Computed values

We ran DFT (r2SCAN) on NpRh2Na3S6 [C2/m, no. 12] and found that its nearest neighbours (Rh–S) is 2.44 Å, its nearest neighbours (Na–S) is 2.71 Å and its nearest neighbours (Np–S) is 2.72 Å. When CeTh5S6 [C2/m] is calculated with DFT (r2SCAN), the nearest neighbours (Ce–S) is 2.86 Å and the nearest neighbours (Th–S) is 2.86 Å. When Hg3SnO2F6 [P-3m1] is calculated with hybrid DFT (HSE06), the calculated band gap is 3.4 eV. When TiZr2In2S6 [C2/m, no. 12] is calculated with DFT (r2SCAN), the formation energy is -1.4 eV per atom. We ran DFT (r2SCAN) on SnPdRhSc [F-43m, no. 216] and found that its formation energy is -0.9 eV per atom. We ran DFT (r2SCAN) on Zr2CS MAX phase [P6_3/mmc, no. 194] and found that its shear modulus is 119 GPa, its Young's modulus is 290 GPa, its Poisson ratio is 0.22, its density is 6.06 g/cm³, its hydrostatic bulk modulus is 173 GPa and its universal anisotropy index is 0.09. In the lab, it shows a density of 6.2 g/cm³ (theoretical density from lattice parameters) and a bulk modulus of 186 GPa (powder, 295 K, synchrotron XRD in a diamond anvil cell to 46 GPa). We ran DFT (r2SCAN) on Mo2GaCsO8 [P-3m1, no. 164] and found that its field gradient Vzz (Cs) is -3.27 ×10²¹ V/m², its field gradient's asymmetry (Cs) is 0.00, its quadrupole coupling size (Cs) is 0.271 MHz, its highest NQR line (Cs) is 0.058 MHz, its field gradient Vzz (Ga) is -0.24 ×10²¹ V/m² and its field gradient's asymmetry (Ga) is 0.00. We ran DFT (r2SCAN) on YFe3 [P63/mmc] and found that its shear modulus is 54.3 GPa, its Young's modulus is 140 GPa, its Poisson ratio is 0.29, its density is 6.74 g/cm³, its hydrostatic bulk modulus is 111 GPa and its universal anisotropy index is 0.09.